DFT results

DFT (LDA) run on KYTe2 in R-3m finished: E_form = -1.48 eV per atom
DFT-PBE run on rock-salt tantalum monocarbide, at 15 GPa finished: calculated energy gap = 0.00 eV
DFT-PBEsol run on fluorite-type AuIn2, -3% biaxial strain in the (001) plane finished: phonon resistivity ρph perpendicular to c at room temperature = 7.129 μΩ cm, ρph(300 K) along c = 6.417 μΩ cm, e-ph coupling constant = 0.369, conduction-electron mean free path at room temperature = 16.72 nm [observed: unstrained AuIn2 (Fm-3m): resistivity = 6.3 μΩ cm (273 K)]
PET-OMAD-S (machine-learned potential) run on LiF (lithium fluoride) in Fm-3m finished: VRH shear modulus G = 56.24 GPa, isotropic Young's modulus in the Voigt–Reuss–Hill (VRH) scheme = 138.4 GPa, single-crystal elastic constant C11 = 143.3 GPa, single-crystal elastic constant C12 = 56.76 GPa, single-crystal elastic constant C44 = 67.01 GPa, νH = 0.231 [observed: shear modulus = 45.8 GPa (300 K, sqrt(C44(C11-C12)/2) from single-crystal constants), Young's modulus = 91 GPa, C11 = 112 GPa (293 K), C12 = 46 GPa (293 K), C44 = 63.64 GPa (NaCl type, single crystal, 298 K, adiabatic), Poisson's ratio = 0.225]
DFT-PBEsol run on LaRu2P2 in I4/mmm, on the lattice of LaRu2Si2 finished: (ρλ)_c = 11.06 10⁻¹⁶ Ω m²
DFT-PBEsol run on HfZrNb2N4 in P-6m2 finished: density ρ = 9.675 g/cm3, mean nearest-neighbour distance = 2.212 Å, lattice parameter a = 3.034 Å, lattice parameter c = 11.02 Å, mean bond length between the Zr site and its 6 nearest neighbours = 2.270 Å
DFT-PBEsol run on LaAuGa in P63/mmc finished: direction-averaged resistivity scaling figure of merit (ρ0λ) = 13.50 10⁻¹⁶ Ω m², ab-plane ρ × λ = 21.37 10⁻¹⁶ Ω m², (ρλ)_c = 7.776 10⁻¹⁶ Ω m², νH = 0.299, polycrystalline longitudinal sound velocity = 3.626 km s⁻¹, S-wave velocity of the polycrystalline material = 1.942 km s⁻¹
DFT-PBEsol run on InCuS2 in P3m1 finished: single-crystal elastic constant C33 = 139.9 GPa, single-crystal elastic constant C44 = 12.91 GPa, νH = 0.405, polycrystalline longitudinal sound velocity = 4.506 km s⁻¹, S-wave velocity of the polycrystalline material = 1.801 km s⁻¹, elastic Debye temperature θD = 228.0 K [observed: InCuS2 (chalcopyrite, I-42d): Debye temperature = 273 K (low-temperature limit, T to 0 K)]
HSE06@PBE run on ZrSiC2 in P3m1, +2.4% uniaxial strain along [11-20], other dimensions held finished: calculated energy gap = 1.73 eV
DFT-PBEsol run on AlBN2 in P-4m2, +4.5% shear strain between [001] and [100] finished: directionally averaged hole effective mass (harmonic mean) = 1.183 m0, VRH shear modulus G = 180.9 GPa, isotropic Young's modulus in the Voigt–Reuss–Hill (VRH) scheme = 442.5 GPa, strain energy per atom = 10.26 meV per atom, τ = 9.079 GPa
DFT-r2SCAN run on D022 titanium trialuminide finished: lowest optical-branch frequency at the BZ center (negative for an imaginary mode) = 206.3 1/cm
PET-MAD-S 1.6 (machine-learned potential) run on TaNb2CN2 in P3m1 finished: single-crystal elastic constant C44 = 157.8 GPa, νH = 0.215, polycrystalline longitudinal sound velocity = 7.090 km s⁻¹, S-wave velocity of the polycrystalline material = 4.273 km s⁻¹, elastic Debye temperature θD = 630.4 K
DFT-PBEsol run on ordered Mg0.5Hg0.5S in P-4m2 finished: effective mass of electrons = 0.14 m0
SCAN run on ordered Mg0.5Zn0.5O in P-4m2 finished: atomic volume = 11.7 Å³ per atom
DFT-PBEsol run on TiMo in Cmme finished: DOS near EF (about ±0.2 eV) = 1.390 states/eV per atom, ⟨vF⟩ = 2.960 10⁵ m/s
DFT (LDA) run on Mo2NP in P-6m2 finished: DOS near EF (about ±0.2 eV) = 0.613 states/eV per atom, ⟨vF⟩ = 4.073 10⁵ m/s
PET-MAD-S 1.6 (machine-learned potential) run on B2AsSb in R3m, +3% biaxial strain in the (11-20) plane finished: lattice thermal conductivity (κxx + κyy + κzz)/3 at room temperature = 209.4 W/(m·K), lattice thermal conductivity κ⊥ (normal to c) at room temperature = 251.7 W/(m·K), κL along the c axis at room temperature = 124.6 W/(m·K), isotropic average of the lattice thermal conductivity tensor at room temperature in the absence of isotopic disorder = 260.6 W/(m·K)
DFT-PBEsol run on zinc-blende mercuric sulfide finished: bulk elastic modulus = 60 GPa [observed: HgS (cinnabar, P3121): bulk modulus = 19.4 GPa (diamond-anvil powder XRD)]
DFT (LDA) run on Hf2TaC3 in P-3m1 finished: atomic volume = 11.5 Å³ per atom
PET-OMat-S (machine-learned potential) run on TiTaVC3 in I4mm finished: bulk elastic modulus = 276 GPa
SCAN run on zinc-blende boron arsenide, +1.5% biaxial strain in the (001) plane finished: effective mass of electrons = 0.30 m0
DFT-r2SCAN run on B2 ScAg, +3% uniaxial strain along [001], other dimensions held finished: phonon resistivity ρph perpendicular to c at room temperature = 20.74 μΩ cm, ρph(300 K) along c = 20.94 μΩ cm, e-ph coupling constant = 0.400, conduction-electron mean free path at room temperature = 5.064 nm
DFT-PBEsol run on W2MoC3 in P-6m2 finished: electrical resistivity at 300 K = 10.0 μΩ cm
DFT-PBEsol run on ordered Sc0.5In0.5N in P4/mmm, -3% biaxial strain in the (001) plane, other dimensions held (remark: doubtful) finished: ⟨ε∞⟩ = 10.50, mean long-wavelength refractive index = 3.241
vdW-DF-cx run on YScIn2N4 in R3m finished: calculated energy gap = 1.07 eV
DFT (LDA) run on rock-salt lead(II) telluride in Fm-3m finished: atomic volume = 32.4 Å³ per atom [observed: volume = 33.61 Å³/atom (298 K, diffraction)]
PBE+SOC run on B2 cobalt aluminide in Pm-3m finished: DOS near EF (about ±0.4 eV) = 0.419 states/eV per atom
GFN1-xTB (tight binding) run on zinc-blende AlP in F-43m, +1% uniaxial strain along [001] finished: atomic volume = 21.6 Å³ per atom
DFT-PBE run on InGaTe2 in P4/mmm finished: E_form = -0.26 eV per atom
DFT (LDA) run on cubic indium(III) phosphide in F-43m, +1.5% biaxial strain in the (001) plane (remark: doubtful: the gap is so narrow that the bands may be inverted) finished: effective mass of electrons = 0.03 m0 [observed: unstrained InP (cubic, F-43m): electron mass = 0.0795 m_e (Gamma valley, low temperature)]
PET-OMat-S (machine-learned potential) run on W3Ni in Pm-3m finished: VRH shear modulus G = 62.99 GPa, isotropic Young's modulus in the Voigt–Reuss–Hill (VRH) scheme = 175.9 GPa, single-crystal elastic constant C11 = 300.9 GPa, single-crystal elastic constant C12 = 273.0 GPa, single-crystal elastic constant C44 = 149.6 GPa, νH = 0.396
DFT-r2SCAN run on AgSn2 in Fm-3m finished: atomic volume = 25.4 Å³ per atom